* c-Zr<sub>3</sub>N<sub>4</sub>: DFT (r2SCAN) atomic volume 11.1 Å3/atom [measured: volume = 10.94 Å³/atom (diffraction)]